LiIn(IO3)4 (P-1): theory against experiment

Band gap. Calculations give 3.76 eV with r²SCAN+rVV10, 3.50 eV with GAM, 3.26 eV with optB88-vdW, 3.80 eV with r²SCAN+D3(BJ), 5.28 eV with GW (G₀W₀@r²SCAN), 4.79 eV with HSE06+D3, 3.80 eV with r²SCAN+D3(BJ)-ATM, 4.67 eV with HSE06 and 2.99 eV with rVV10. Measurements give 4.27 eV (optical diffuse reflectance).